Calculated properties

formula; symmetry; system; measured; theory; remark; volume [A^3/atom]
ZrS2; R-3m; -; -; r²SCAN+rVV10; -; 25.0
ZrCoGe; P6_3/mmc, no. 194; -; -; r2SCAN meta-GGA; -; 15.5
ZrNb3Se8; R-3m; +1.2% biaxial strain in the (0001) plane; -; GFN1-xTB (tight binding); doubtful: it relaxed to a cell whose proportions differ from the given one's by over 8%; 19.6
SnGe4S3Te2; R3m, no. 160; +0.8% biaxial strain in the (0001) plane; -; PET-OMAD-S (machine-learned potential); -; 23.0
CrAs2; Pnn2; at 5 GPa; -; r2SCAN meta-GGA; -; 16.9
TiNbMoAl2; P-1; +1% uniaxial strain along [001]; -; PET-OMAD-S (machine-learned potential); -; 15.9
GeSb2Te4; I-4m2, no. 119; -; -; optB88-vdW; -; 33.6
Ru2NiSn3; Cmmm; -; -; HSE06 hybrid DFT; -; 18.5
KBaP; F-43m, no. 216; +2.4% biaxial strain in the (110) plane; -; PET-MAD-S 1.6 (machine-learned potential); -; 37.8
PbTaNO2; Imma, no. 74; -; -; r2SCAN meta-GGA; -; 13.4
GaNbO4; P-1, no. 2; -; GaNbO4 (C2): volume = 12.59 Å³/atom (diffraction); MACE-MPA-0 (machine-learned potential); -; 13.0
Fe2RuAl3; P4/mmm, no. 123; -; -; GGA-PBEsol; doubtful: it relaxed to a cell whose proportions differ from the given one's by over 8%; 12.1
FeSi2; Cmce, no. 64; -2% biaxial strain in the (010) plane; unstrained FeSi2 (Cmce): volume = 12.54 Å³/atom (diffraction); HSE06 hybrid DFT; -; 11.7
Li2Tl2SiS6; Cc, no. 9; -; -; r²SCAN+SOC; -; 22.8
C15 ZrFe2; -; -; volume = 14.83 Å³/atom (diffraction); SevenNet-0 (machine-learned potential); -; 14.6
CdGa2; I4/mmm, no. 139; -; -; GGA-PBEsol; -; 19.0